DFT results

Compound, Space group, Case, measured, Theory, Remark, Result
"adsorbed layer of atomic nitrogen on MoSi2(110) (tetragonal phase, Mo/Si-terminated)", -, 1.25 nm² cell, -, rev-vdW-DF2, the surface itself rearranges, work function Φ at 5.6 nm⁻² 5.12 eV; Bader net charge per adsorbed species (mean) at 5.6/nm² -1.98 e; work function Φ at 8.0 nm⁻² 5.39 eV; Bader net charge per adsorbed species (mean) at 8.0/nm² -1.95 e
wurtzite AlN with 50% Er on the cation sublattice, -, "stress-free, one quasi-random Al24Er24N48 cell", -, r²SCAN, -, "κ_⊥ (static, perpendicular to c, fixed strain) 10.67; static relative permittivity ε_r along c at constant strain 14.82"
clean Co(0001) surface versus an a-SiO2 surface with 4.1 OH groups per nm², -, "initial uptake of bis(cyclopentadienyl)cobalt after the inhibitor bis(dimethylamino)dimethylsilane (100 Pa; a full layer wherever it stays), precursor at 10 Pa", -, transition-state theory on optB88-vdW//r²SCAN+rVV10 (no better than guessing on published processes), "r2SCAN+rVV10 missed its lab check on sticking probabilities; first steps on ideal surfaces, not a film's selectivity; one patch of a glass that a learned potential made; the slab has a lower form; this approach missed its lab check on selectivity; uptake on Co(0001) may be too high; uptake on SiO2 may be too high", log10 of the ratio of the uptake rate on Co(0001) to that on SiO2 at 150 °C 24.3; log10 of the ratio of the uptake rate on Co(0001) to that on SiO2 at 250 °C 20.6; log10 of the ratio of the uptake rate on Co(0001) to that on SiO2 at 350 °C 18.1
"Hf0.5Zr0.5O2:Sr (Pca2₁, 3.12% cation-site substitution, 1.56% of O sites vacant for charge balance)", -, "(111) film at -2% biaxial strain, one quasi-random Zr16Hf15SrO63 cell, single domain, axis 1 the long one and 3 along the polarization as counted from fluorite", -, r²SCAN+rVV10, not checked against measurements, "effective piezoelectric coefficient d33,f of a clamped film along the film normal -4.08 pm/V"
TiN (titanium nitride), "Fm-3m, #225", "open ledge along [11-2] on the (111) surface terminated by the N layer, unreconstructed, one layer high, from the vicinal (153) surface with terraces 4.5 Å wide, second lowest-energy edge termination in PBEsol at midway chemical potentials, whose least coordinated atom is N with 2 neighbours, stoichiometric, for the N atom with 2 neighbours within 2.53 Å", -, GGA-PBEsol, -, outward relaxation perpendicular to the vicinal surface relative to the bulk-terminated position -0.15 Å; mean bond strain with respect to the bulk crystal -14.9 %
Pt2Si (diplatinum silicide), "I4/mmm, #139", -, "a = 3.933, c = 5.91 Å", RPBE, -, lattice parameter a 3.990 Å; lattice constant c 6.052 Å
amorphous InGaZnO4 of low density (5.24 g/cm³), -, "O atom (neighbours Zn at 1.88 Å (which has 3 O), Zn at 2.00 Å (4 O), Zn at 2.03 Å (4 O), Zn at 2.06 Å (5 O)), defect-free, quenched sample 5", -, LAK ΔSCF on r²SCAN geometries, not checked against measurements; a learned potential made the glass, O 1s binding energy relative to the average for oxygen in the defect-free film 0.19 eV
the gas-phase dissociative electron attachment e⁻ + TiF4(py) → TiF3(py)⁻ + F, -, py: pyridine, -, r²SCAN-D4//ωB97X-D3(BJ), not checked against measurements; a ground state's spin is unsure, thermochemical threshold E_th(0 K) 4.62 eV